DFT results

formula	space group	case	functional	remark	result	measured
ZrFeRhGa	F-43m	-	r²SCAN	without LO-TO splitting	highest zone-center phonon 235 cm⁻¹	-
Ta2PtTi3	R-3m	-	r²SCAN	without LO-TO splitting	highest zone-center phonon 425 cm⁻¹	-
CuAgZnSiSTe3	P1	(001) biaxial strain, ε = +0.8%	HSE	-	volume 26.2 Å³ per atom	-
Ge4Te4SSe3	Cm	-	LDA	doubtful: it includes the strain energy of another functional's geometry	formation energy -0.04 eV per atom	-
AlB4N5	I-4	-	BEEF-vdW	-	bulk modulus 316 GPa	-
In3Ga2P4As	Imm2	(001) biaxial strain, ε = -1%	HSE	-	longest distance from In to its first shell of neighbours 2.597 Å; strain normal to the (001) plane 0.962 %	-
Y4Al3N7	R3m	-	HSE	-	formation energy -1.36 eV per atom	-
Ba4SeS2Te	Pmmm	ε_[001] = +1%, uniaxial	r²SCAN	-	longest distance from S to its first shell of neighbours 3.364 Å; mean transverse strain -0.285 %	-
V2Pd	Fd-3m	-	WC	-	density of states within about 0.2 eV of the Fermi level 1.125 states/eV per atom	-
InGa3N4	Pmm2	pressurized to 8 GPa	GFN1-xTB (tight binding)	-	volume 12.8 Å³ per atom	-
Cu2CdSiO4	C2/m	-	HSE	-	calculated band gap 2.08 eV	-
CuRh3Al4	Pmmm	-	GGA-PBEsol	without LO-TO splitting	highest zone-center phonon 344 cm⁻¹	-
copper(II) selenite	P-1	pressurized to 8 GPa	r2SCAN+D4	not the ground state	largest spin moment on one atom 0.668 μB	CuSeO3 (monoclinic, P21/c) at ambient pressure: ordered moment = 0.46 μB (for Cu, 1.5 K, neutron diffraction)
InAl4P5	R3m	-	M05-2X	-	calculated smallest direct gap 5.024 eV	-
GaAl2N3	Immm	-	r²SCAN	-	lowest optical phonon at the zone centre (negative if imaginary) 196.8 cm⁻¹; mean lattice thermal conductivity at 300 K 27.71 W/(m K); mean lattice thermal conductivity at 300 K with a single isotope of each element 27.92 W/(m K)	-
strontium nitride hydride	P-3m1	-	GLLB-SC	-	calculated band gap 4.11 eV	-
Cu2TlAlS4	I-42m	-	HSE	-	calculated band gap 0.96 eV	-
LuMoO4Cl	P-1	(001) biaxial strain, ε = -1%	r²SCAN	-	energy relative to the unstrained cell 1.674 meV/atom; mean in-plane stress, positive in tension -1.641 GPa	-
WTiSiGe3	C2	-	PET-OMAD-S (machine-learned potential)	-	lowest optical phonon at the zone centre (negative if imaginary) 113.1 cm⁻¹	-
Na2AgNbO4	I-42m	-	GGA-PBEsol	-	volume 15.7 Å³ per atom	-
Sn2SSeTe2	P3m1	-2% biaxial strain in the (0001) plane	r2SCAN+D3(BJ)	without LO-TO splitting	highest zone-center phonon 290 cm⁻¹	-
AgAl3	C2/c	keeping the CuAl3 lattice	HSE	-	density of states within about 0.2 eV of the Fermi level 0.274 states/eV per atom	-
Nb3Sc2Zn	P4/mmm	-	GGA-PBEsol	-	formation energy 0.10 eV per atom	-
Na3AgTe	P63/m	-	SOGGA	-	formation energy -0.36 eV per atom	-
CaRhNiSi2	I-4m2	-	GGA-PBEsol	-	lowest optical phonon at the zone centre (negative if imaginary) 175.5 cm⁻¹	-
PdNO2F6	Cmmm	pressurized to 1.5 GPa	SCAN+rVV10	-	volume 11.3 Å³ per atom	-
Ti4CSb2P	P-3m1	-	rVV10	-	formation energy -0.66 eV per atom	-
Ba3PtAu2Sb3	R32	on the lattice of Ba3PtAu2As3	r²SCAN	-	mean distance to the nearest neighbour 2.860 Å; mean distance from the Sb site to its 3 nearest neighbours 2.578 Å	-
RhNiCu2	Pmm2	-	HSE	-	calculated band gap 0.00 eV	-
TaNbSn	I4mm	-	GGA-PBEsol	-	elastic constant C13 114.2 GPa; elastic constant C33 301.5 GPa; elastic constant C44 95.78 GPa; Drude plasma energy (mean over directions) 4.135 eV; Drude plasma energy (in the basal plane) 3.931 eV; Drude plasma energy (along c) 4.516 eV	-
MgScCu4	F-43m	-	WC	-	density of states within about 0.2 eV of the Fermi level 0.528 states/eV per atom	-
Mg3Pt6CoNi2	C2/m	-	GAM	doubtful: it relaxed to a cell whose proportions differ from the given one's by over 8%	formation energy -0.33 eV per atom	-